PBE gives inverse Heusler Mn2CoSi an elastic tensor component C12 of 179.0 GPa, an elastic tensor component C44 of 151.9 GPa, a highest spin moment of any atom of 2.529 Bohr magnetons, a Poisson's ratio νH in the Hill approximation of 0.297, a longitudinal sound velocity vl (polycrystalline) of 6.906 km s⁻¹ and a speed of sound (shear waves, polycrystal) of 3.713 km s⁻¹.

LDA gives Co3Fe (space group No. 221) (remark: not the ground state) an elastic tensor component C12 of 122.1 GPa, an elastic tensor component C44 of 216.1 GPa, a highest spin moment of any atom of 1.439 Bohr magnetons, a Poisson's ratio νH in the Hill approximation of 0.172, a longitudinal sound velocity vl (polycrystalline) of 6.315 km s⁻¹ and a speed of sound (shear waves, polycrystal) of 3.974 km s⁻¹.

PBEsol gives W3Al (space group Pm-3n) (remark: doubtful) an elastic tensor component C12 of 132.6 GPa.

PBE gives cobalt (Co) (space group No. 225) an elastic tensor component C12 of 175.6 GPa, an elastic tensor component C44 of 145.7 GPa, a highest spin moment of any atom of 1.639 Bohr magnetons, a Poisson's ratio νH in the Hill approximation of 0.296, a longitudinal sound velocity vl (polycrystalline) of 6.234 km s⁻¹ and a speed of sound (shear waves, polycrystal) of 3.356 km s⁻¹. As measured, it has a C12 of 160 GPa (298 K), a C44 of 92 GPa (298 K) and a Poisson's ratio of 0.337 (β (fcc), 298 K). As measured, Co (P63/mmc) has a longitudinal speed of sound of 5.73 km/s (298 K) and a transverse speed of sound of 3.049 km/s (298 K). As measured, Co (cubic close-packed (fcc), nanocrystalline, Fm-3m) has an ordered moment of 1.8 μB (film, 21.6 nm, for Co, 300 K, SQUID magnetometry).

PBEsol predicts that CoZnOSe (space group No. 156) has an elastic tensor component C12 of 73.12 GPa, an elastic tensor component C13 of 67.27 GPa, an elastic tensor component C33 of 170.9 GPa, an elastic tensor component C44 of 11.21 GPa, a Poisson's ratio νH in the Hill approximation of 0.417 and a longitudinal sound velocity vl (polycrystalline) of 4.293 km s⁻¹.

PBE gives manganese diboride (MnB2) (space group No. 191) (remark: not the ground state) an elastic tensor component C12 of 167.2 GPa, an elastic tensor component C13 of 119.0 GPa, an elastic tensor component C33 of 396.4 GPa, an elastic tensor component C44 of 132.9 GPa, a highest spin moment of any atom of 1.820 Bohr magnetons and a Poisson's ratio νH in the Hill approximation of 0.230. In experiments on MnB2 (P6/mmm), the ordered moment is 2.6 μB (for Mn, 77 K).

PBEsol predicts that C15 HfZn2 (space group No. 227) (remark: doubtful) has an elastic tensor component C12 of 81.89 GPa, a Poisson's ratio νH in the Hill approximation of 0.277 and a longitudinal sound velocity vl (polycrystalline) of 4.416 km s⁻¹.

PBEsol predicts that LiZnAlF6 (space group No. 149) (remark: doubtful) has an elastic tensor component C12 of 66.04 GPa, a Poisson's ratio νH in the Hill approximation of 0.289 and a longitudinal sound velocity vl (polycrystalline) of 6.393 km s⁻¹.

PBEsol predicts that iron (Fe) (space group No. 225) (remark: doubtful) has an elastic tensor component C12 of 220.3 GPa and a highest spin moment of any atom of 0.416 Bohr magnetons. Experimentally, Fe (γ (fcc), Fm-3m) has an ordered moment of 0.7 μB (for Fe, approximate, metastable γ-Fe at low temperature).

vdW-DF-cx gives FeMo (space group No. 221) an elastic tensor component C12 of 228.0 GPa, an elastic tensor component C44 of 103.7 GPa, a highest spin moment of any atom of 1.745 Bohr magnetons, a Poisson's ratio νH in the Hill approximation of 0.390, a longitudinal sound velocity vl (polycrystalline) of 5.780 km s⁻¹ and a speed of sound (shear waves, polycrystal) of 2.454 km s⁻¹.

PBE gives CrH2 (space group Fm-3m) (remark: not the ground state) an elastic tensor component C12 of 103.2 GPa, an elastic tensor component C44 of 101.0 GPa, a highest spin moment of any atom of 0.881 Bohr magnetons, a Poisson's ratio νH in the Hill approximation of 0.253, a longitudinal sound velocity vl (polycrystalline) of 7.685 km s⁻¹ and a speed of sound (shear waves, polycrystal) of 4.421 km s⁻¹.

PBEsol predicts that L12 PdNi3 (space group No. 221) has an elastic tensor component C12 of 175.3 GPa, an elastic tensor component C44 of 128.6 GPa, a highest spin moment of any atom of 0.711 Bohr magnetons, a Poisson's ratio νH in the Hill approximation of 0.307, a longitudinal sound velocity vl (polycrystalline) of 5.817 km s⁻¹ and a speed of sound (shear waves, polycrystal) of 3.068 km s⁻¹.

PBE predicts that CsCl-type iron rhodium has an elastic tensor component C12 of 165.1 GPa, an elastic tensor component C44 of 110.4 GPa, a highest spin moment of any atom of 3.265 Bohr magnetons, a Poisson's ratio νH in the Hill approximation of 0.322, a longitudinal sound velocity vl (polycrystalline) of 5.608 km s⁻¹ and a speed of sound (shear waves, polycrystal) of 2.872 km s⁻¹. Experimentally, it has an ordered moment of 3.3 μB (CsCl type, for Fe, antiferromagnetic state, low temperature, near-equiatomic).

PBE predicts that L12 PdCo3 has an elastic tensor component C12 of 150.9 GPa, an elastic tensor component C44 of 131.8 GPa, a highest spin moment of any atom of 1.794 Bohr magnetons, a Poisson's ratio νH in the Hill approximation of 0.286, a longitudinal sound velocity vl (polycrystalline) of 5.707 km s⁻¹ and a speed of sound (shear waves, polycrystal) of 3.126 km s⁻¹.

PBEsol gives fcc copper (remark: doubtful) an elastic tensor component C12 of 144.4 GPa, a Poisson's ratio νH in the Hill approximation of 0.341 and a longitudinal sound velocity vl (polycrystalline) of 5.110 km s⁻¹. Experimentally, it has a C12 of 121 GPa (fcc, single crystal, 298 K), a Poisson's ratio of 0.34 (isotropic) and a longitudinal speed of sound of 5010 m/s (298 K, rolled).

PBEsol gives Cu3Au-type Ni3Pt an elastic tensor component C12 of 194.5 GPa, an elastic tensor component C44 of 141.7 GPa, a highest spin moment of any atom of 0.680 Bohr magnetons, a Poisson's ratio νH in the Hill approximation of 0.311, a longitudinal sound velocity vl (polycrystalline) of 5.307 km s⁻¹ and a speed of sound (shear waves, polycrystal) of 2.779 km s⁻¹.

r2SCAN gives VMn2Hf (space group No. 225) (remark: doubtful) an elastic tensor component C12 of 55.28 GPa, an elastic tensor component C44 of 38.64 GPa, a highest spin moment of any atom of 3.054 Bohr magnetons, a Poisson's ratio νH in the Hill approximation of 0.302, a longitudinal sound velocity vl (polycrystalline) of 3.614 km s⁻¹ and a speed of sound (shear waves, polycrystal) of 1.925 km s⁻¹.

r2SCAN predicts that Heusler Co2MnGa (space group No. 225) has an elastic tensor component C12 of 157.1 GPa, an elastic tensor component C44 of 157.2 GPa, a highest spin moment of any atom of 2.910 Bohr magnetons, a Poisson's ratio νH in the Hill approximation of 0.275, a longitudinal sound velocity vl (polycrystalline) of 6.131 km s⁻¹ and a speed of sound (shear waves, polycrystal) of 3.415 km s⁻¹. Experimentally, it has an ordered moment of 3 μB (L21, for Mn).

LDA predicts that BaCrO3 (space group No. 221) (fixed BaMoO3 cell) has an elastic tensor component C12 of 103.5 GPa, an elastic tensor component C44 of 117.8 GPa and a Poisson's ratio νH in the Hill approximation of 0.275.

PBEsol gives Co2AgCu (space group No. 187) an elastic tensor component C12 of 160.1 GPa, an elastic tensor component C13 of 94.74 GPa, an elastic tensor component C33 of 271.6 GPa, an elastic tensor component C44 of 51.35 GPa, a highest spin moment of any atom of 1.646 Bohr magnetons and a direction-averaged Drude plasma frequency of 6.341 eV.

PBEsol predicts that Ni (space group Fm-3m) has an elastic tensor component C12 of 183.4 GPa, an elastic tensor component C44 of 148.4 GPa, a highest spin moment of any atom of 0.658 Bohr magnetons, a Poisson's ratio νH in the Hill approximation of 0.296, a longitudinal sound velocity vl (polycrystalline) of 6.284 km s⁻¹ and a speed of sound (shear waves, polycrystal) of 3.382 km s⁻¹. In the lab, it shows a C12 of 147.3 GPa (cubic, single crystal, 298 K), a C44 of 125 GPa (single crystal, 300 K), an ordered moment of 0.6 μB (fcc, for Ni, 0 K, neutron diffraction), a Poisson's ratio of 0.31 (fcc, 298 K), a longitudinal speed of sound of 6040 m/s (298 K) and a transverse speed of sound of 2.96 km/s (293 K, isotropic solid).

PBEsol predicts that CrVCN (space group No. 123) has an elastic tensor component C12 of 258.0 GPa, an elastic tensor component C13 of 138.7 GPa, an elastic tensor component C33 of 638.7 GPa, an elastic tensor component C44 of 136.9 GPa, a highest spin moment of any atom of 1.011 Bohr magnetons and a Poisson's ratio νH in the Hill approximation of 0.262.

PBEsol gives L10 PdFe an elastic tensor component C12 of 74.58 GPa, an elastic tensor component C13 of 149.7 GPa, an elastic tensor component C33 of 293.0 GPa, an elastic tensor component C44 of 114.0 GPa, a highest spin moment of any atom of 2.877 Bohr magnetons and a Poisson's ratio νH in the Hill approximation of 0.302. When it is measured, the ordered moment is 3.01 μB (for Fe, extrapolated from room temperature to 0 K, by neutron diffraction).

PBEsol predicts that VMn2Tl (space group No. 225) (remark: doubtful) has an elastic tensor component C12 of 105.3 GPa, an elastic tensor component C44 of 39.79 GPa, a highest spin moment of any atom of 2.868 Bohr magnetons, a Poisson's ratio νH in the Hill approximation of 0.406, a longitudinal sound velocity vl (polycrystalline) of 3.713 km s⁻¹ and a speed of sound (shear waves, polycrystal) of 1.476 km s⁻¹.